Simulation summary

Compound, Space group, Functional, Result, experiment
orthorhombic ScHfGa4, "Immm, No. 71", r²SCAN, modulus of the hafnium nuclear quadrupole coupling e²Qq/h 1089 MHz; frequency of the uppermost Hf NQR line 229 MHz; Ga-site V_zz 3.25 ×10²¹ V/m²; EFG asymmetry parameter η at the Ga site 0.04; modulus of the gallium nuclear quadrupole coupling e²Qq/h 13.4 MHz; frequency of the uppermost Ga NQR line 6.71 MHz, -
tetragonal Sr2AgBi, "P4/mmm, No. 123", r2SCAN+rVV10, Bi-site V_zz -16.1 ×10²¹ V/m²; EFG asymmetry parameter η at the Bi site 0.00; modulus of the bismuth nuclear quadrupole coupling e²Qq/h 165 MHz; frequency of the uppermost Bi NQR line 27.4 MHz, -
rhombohedral ordered Ga1.5Al0.5O3, "R-3, No. 148", GW (G0W0@r2SCAN), calculated band gap 6.09 eV, "Ga1.5Al0.5O3 (alloy, monoclinic beta, C2/m): band gap 5.15 eV (film, XPS energy loss onset)"
orthorhombic SrBi2Te4, "Cmcm, No. 63", HSE06, calculated band gap 1.00 eV, -
orthorhombic Y4InSn3, "Pmm2, No. 25", r²SCAN, CIELAB lightness L* 72; a* value 1; b* value -1; chroma in the CIE L*a*b* colour space 2, -
cubic Sc6Sn2O, "Fm-3m, No. 225", r²SCAN, magnetic moment at the Sc site 0.34 μB; magnetic moment at the Sn site -0.06 μB, -
triclinic C16H12BrClO2S, "P-1, No. 2", r2SCAN+rVV10 shifted to the HSE06 gap, n(589 nm) at 36° from c 1.80; 589 nm refractive index along an indicatrix axis inclined at 46° to a 1.81; 589 nm refractive index along an indicatrix axis inclined at 45° to a 2.00, -
tetragonal SrHfPt2Al, "I-4m2, No. 119", r²SCAN, DOS(E_F) (with SOC) 0.67 per eV per atom, -
triclinic strontium iodate, "P-1, No. 2", r²SCAN, V/N 16.1 Å3/atom, "volume 16.06 Å³/atom (296 K, diffraction)"
RbHgSbSe3, P21/c, r2SCAN+rVV10, E_form -0.63 eV/atom, -
orthorhombic BiSc2TaO8, "Cmmm, No. 65", r²SCAN, effective mass of holes in the b direction 1.9 m_e; m_h* (∥ a) 1.9 m_e; m_h* along c 2.1 m_e, -
tetragonal TaPt12Al3, "P4/mmm, No. 123", r²SCAN, Ta 5d partial density of states at the Fermi level per eV per Ta atom 0.11; Pt 5d partial density of states at the Fermi level per eV per Pt atom 0.54; Al 3p partial density of states at the Fermi level per eV per Al atom 0.062, -
trigonal Y2H2IBr3, "P3m1, No. 156", r2SCAN+rVV10, shortest Y–H bond length 2.23 Å; shortest Y–Br bond length 2.92 Å; shortest H–Br bond length 2.93 Å; shortest H–I bond length 3.08 Å, -
Na3PaNp2N6, C2/m, r²SCAN, conduction-band effective mass at 19° from [101] 3.2 m_e; electron m* (∥ b) 4.6 m_e; conduction-band effective mass at 20° from [10−1] 16 m_e, -
rhombohedral Nb2Rh3In2, "R-3m, No. 166", r²SCAN, position of the reflectivity dip 580 nm; dip reflectance 47 %, -
monoclinic Na2Li2CeO4, "C2/m, No. 12", HSE06, calculated band gap 4.33 eV, -